Calculated properties

DFT (PBE) gives a sheet of Bi2S3 (remark: doubtful) a hole eff. mass (directional harmonic avg.) of 1.116 m0.

r2SCAN meta-GGA predicts that hafnium orthosilicate (P2) (-0.75% uniaxial strain along [010]) (remark: doubtful) has a hole eff. mass (directional harmonic avg.) of 3.106 m0.

r2SCAN+rVV10 predicts that lead(II) sulfide (Cmcm) (on the lattice of SnS) (remark: doubtful) has a hole eff. mass (directional harmonic avg.) of 0.260 m0. As measured, unstrained PbS (halite, Fm-3m) has a hole mass of 0.1 m_e (density-of-states).

WC predicts that 3R-cuprous aluminate (-1.6% biaxial strain in the (0001) plane) (remark: doubtful) has a hole eff. mass (directional harmonic avg.) of 1.074 m0. As measured, unstrained CuAlO2 (delafossite 3R, R-3m) has a hole mass of 0.6 m_e (single crystal, in the basal plane, 300 K, ARPES).

DFT (PBE) gives ordered In0.5Al0.5BP2 (Amm2) (+2% uniaxial strain along [001], other dimensions held) a hole eff. mass (directional harmonic avg.) of 0.278 m0, a strain energy Es of 4.323 meV/atom and a uniaxial stress (tension positive) of 4.059 GPa.

GLLB-SC gives CuPt-ordered In0.5Ga0.5P (R3m) (+1.5% biaxial strain in the (0001) plane) a hole eff. mass (directional harmonic avg.) of 0.214 m0.

DFT (PBE) gives CaBaSn2O6 (P4/mmm) (remark: doubtful) a hole eff. mass (directional harmonic avg.) of 1.803 m0.

r2SCAN meta-GGA predicts that MgPb4S3Se2 (Cm) (+3% shear strain between [001] and [010]) has a hole eff. mass (directional harmonic avg.) of 0.232 m0, a strain energy Es of 2.792 meV/atom and a shear stress τ of 1.127 GPa.

DFT (PBE) predicts that ScYAl2O6 (P-3m1) has a hole eff. mass (directional harmonic avg.) of 1.198 m0.

DFT (PBEsol) predicts that ordered Si0.5Ge0.5ZrO4 (P-4m2) has a hole eff. mass (directional harmonic avg.) of 3.040 m0.

rev-vdW-DF2 gives WMoSe2Te2 (Cm) (+2.4% uniaxial strain along [010], other dimensions held) a hole eff. mass (directional harmonic avg.) of 1.296 m0, a strain energy Es of 5.712 meV/atom and a uniaxial stress (tension positive) of 3.307 GPa.

r2SCAN meta-GGA gives AlBN2 (P3m1) (-3% biaxial strain in the (0001) plane) a hole eff. mass (directional harmonic avg.) of 1.059 m0, a strain energy Es of 30.81 meV/atom and an average in-plane stress (tensile positive) of -21.38 GPa.

PBE+D4 gives ordered Mg0.75Zn0.25O (P3m1) (-3% biaxial strain in the (11-20) plane) a hole eff. mass (directional harmonic avg.) of 1.115 m0.

PBE+U predicts that Li2VNbO6 (R3) has a hole eff. mass (directional harmonic avg.) of 2.473 m0.

DFT (PBE) gives germania (C2/c) (remark: doubtful) a hole eff. mass (directional harmonic avg.) of 6.551 m0.

optB88-vdW gives Li4TiS4 (I-42m) a hole eff. mass (directional harmonic avg.) of 1.796 m0.

r2SCAN meta-GGA gives VCoSi (F-43m) (remark: doubtful) a hole eff. mass (directional harmonic avg.) of 0.748 m0.

r2SCAN meta-GGA predicts that Zr3SiO8 (P2/m) has a hole eff. mass (directional harmonic avg.) of 2.123 m0.

DFT (PBE) predicts that MgZn2O3 (Cm) (+0.8% uniaxial strain along [100]) (remark: doubtful: the differences between the cells may be largely numerical noise or rounding) has a hole eff. mass (directional harmonic avg.) of 0.747 m0.

DFT (PBE) predicts that ordered Ba0.5Sr0.5HfO3 (P4/mmm) (+2% uniaxial strain along [010]) (remark: doubtful) has a hole eff. mass (directional harmonic avg.) of 1.276 m0.

DFT (PBEsol) predicts that Y3In4N7 (C2/m) (on the lattice of Y3Sc4N7) (remark: doubtful) has a hole eff. mass (directional harmonic avg.) of 0.605 m0.

GLLB-SC predicts that ordered Mg0.5Zn0.5Se (Cm) (+2.4% uniaxial strain along [001], other dimensions held) has a hole eff. mass (directional harmonic avg.) of 0.466 m0.

DFT (PBE) predicts that LaYAl2O6 (P4/mmm) (remark: doubtful) has a hole eff. mass (directional harmonic avg.) of 0.830 m0.

optB88-vdW predicts that La2ZnSiO6 (P4/mmm) has a hole eff. mass (directional harmonic avg.) of 0.700 m0.